DFT results

| formula | symmetry | system | observed | functional | remark | result |
|---|---|---|---|---|---|---|
| MgZn3STe3 | No. 6 | Se dopant on a Te site (next to 2 Mg and 2 Zn), substituted fraction x = 1/12 | - | GW (G0W0@r²SCAN) | - | computed widest gap in the density of states around E_F 1.788 eV; computed E_gap (HOMO-LUMO) 1.788 eV |
| Zn5S2SeTe2 | R3m | neutral Te vacancy (site 2 of 2), 40-atom cell | - | DFT (LDA) | - | computed widest gap in the density of states around E_F 0.469 eV; computed E_gap (HOMO-LUMO) 0.469 eV |
| 2H-tin disulfide | - | - | band gap 2.1 eV (berndtite) | HSE06+D3(BJ) | - | computed widest gap in the density of states around E_F 2.345 eV; computed E_gap (HOMO-LUMO) 2.345 eV |
| MgInGaO4 | No. 74 | Ge dopant on an In site, substituted fraction x = 1/4 | - | DFT (r2SCAN) | - | computed widest gap in the density of states around E_F 2.378 eV; computed E_gap (HOMO-LUMO) 0.000 eV |
| MnNiF6 | R-3 | neutral Mn-on-Ni antisite, 32-atom cell | - | DD-RSH-CAM | doubtful | computed widest gap in the density of states around E_F 2.418 eV |
| SnGe7Si4 | Pm | - | - | hybrid DFT (HSE06) | - | computed widest gap in the density of states around E_F 0.651 eV; computed E_gap (HOMO-LUMO) 0.651 eV |
| P2WO8 | C2/m | As substituting for P (site 1 of 2), 25% As | - | hybrid DFT (HSE06) | - | computed widest gap in the density of states around E_F 3.652 eV; computed E_gap (HOMO-LUMO) 3.652 eV |
| PbCdSeTe | No. 1 | neutral interstitial Te, 36-atom supercell | - | r²SCAN-L | - | computed widest gap in the density of states around E_F 0.595 eV; computed E_gap (HOMO-LUMO) 0.595 eV |
| ZnO2 | Pa-3 | Mg substituting for Zn, 25% Mg | ZnO2 (Pa-3): band gap 4.6 eV (nanostructure, optical absorption) | LDA (VWN) | - | computed widest gap in the density of states around E_F 2.532 eV; computed E_gap (HOMO-LUMO) 2.532 eV |
| Li2EuGeS4 | I-42m | Pb substituting for Li, 1 in 8 | undoped Li2EuGeS4 (tetragonal, I-42m): band gap 2.54 eV | HSE12s | - | computed widest gap in the density of states around E_F 1.250 eV; computed E_gap (HOMO-LUMO) 0.626 eV; net spin magnetization integrated over the cell 27 μB; maximum spin magnetic moment on a single atom 6.746 μB |
| iron(III) fluoride | No. 141 | Mn dopant on a Fe site, substituted fraction x = 1/8 | - | hybrid DFT (HSE06) | - | computed widest gap in the density of states around E_F 3.481 eV; computed E_gap (HOMO-LUMO) 3.481 eV; net spin magnetization integrated over the cell 1 μB; maximum spin magnetic moment on a single atom 4.276 μB |
| BaYAgS2Se | No. 63 | Sb dopant on a Se site, substituted fraction x = 1/6 | - | hybrid DFT (HSE06) | - | computed widest gap in the density of states around E_F 1.362 eV; computed E_gap (HOMO-LUMO) 0.000 eV; net spin magnetization integrated over the cell 1 μB; maximum spin magnetic moment on a single atom 0.264 μB |
| GaAlPSb | Pm | - | - | hybrid DFT (HSE06) | - | computed widest gap in the density of states around E_F 1.028 eV; computed E_gap (HOMO-LUMO) 1.028 eV |
| Cd2Zn4SeTe5 | No. 1 | - | - | PBEsol+D3(BJ) | - | computed widest gap in the density of states around E_F 0.451 eV; computed E_gap (HOMO-LUMO) 0.451 eV |
| Na2Li2CaBi2 | No. 166 | La dopant on a Ca site, with 25% lanthanum | - | TM | - | computed widest gap in the density of states around E_F 0.488 eV; computed E_gap (HOMO-LUMO) 0.000 eV |
| CsRb3Zn2Sn2 | No. 6 | Ga dopant on a Zn site, substituted fraction x = 1/8 | - | r²SCANh | doubtful | computed widest gap in the density of states around E_F 0.638 eV; computed E_gap (HOMO-LUMO) 0.638 eV |
| CdZn2O3 | No. 9 | - | - | SOGGA11 | - | computed widest gap in the density of states around E_F 0.269 eV; computed E_gap (HOMO-LUMO) 0.269 eV |
| BeAg2GeSe4 | I-4 | - | - | PBEsol+D3(BJ) | - | computed widest gap in the density of states around E_F 0.589 eV; computed E_gap (HOMO-LUMO) 0.589 eV |
| RhTe6Cl3 | No. 167 | neutral interstitial Te, 40-atom supercell | - | RS-DDH | - | computed widest gap in the density of states around E_F 1.535 eV; computed E_gap (HOMO-LUMO) 1.535 eV |
| Cs2SnZn2Te4 | P-1 | - | - | hybrid DFT (HSE06) | - | computed widest gap in the density of states around E_F 0.970 eV; computed E_gap (HOMO-LUMO) 0.970 eV |
| magnesium orthosilicate | No. 164 | Ga dopant on a Mg site (site 1 of 2), substituted fraction x = 1/12 | undoped Mg2SiO4 (forsterite, Pnma): band gap 7.8 eV | r²SCAN+SOC | - | computed widest gap in the density of states around E_F 3.179 eV; computed E_gap (HOMO-LUMO) 0.732 eV |
| hexagonal mercuric oxide | - | Au dopant on a Hg site, substituted fraction x = 1/12 | undoped HgO (Pnma): band gap 2.21 eV (300 K) | HSE06+D3(BJ) | doubtful | computed widest gap in the density of states around E_F 1.338 eV |
| LaLuNb2O8 | No. 3 | - | - | MS1 | - | computed widest gap in the density of states around E_F 3.776 eV; computed E_gap (HOMO-LUMO) 3.776 eV |
| rhombohedral perovskite lanthanum aluminate | - | Hf dopant on an Al site, substituted fraction x = 1/8 | undoped LaAlO3 (R-3c): band gap 5.6 eV (single crystal, optical measurement) | r²SCAN+rVV10 | - | computed widest gap in the density of states around E_F 4.425 eV; computed E_gap (HOMO-LUMO) 0.000 eV |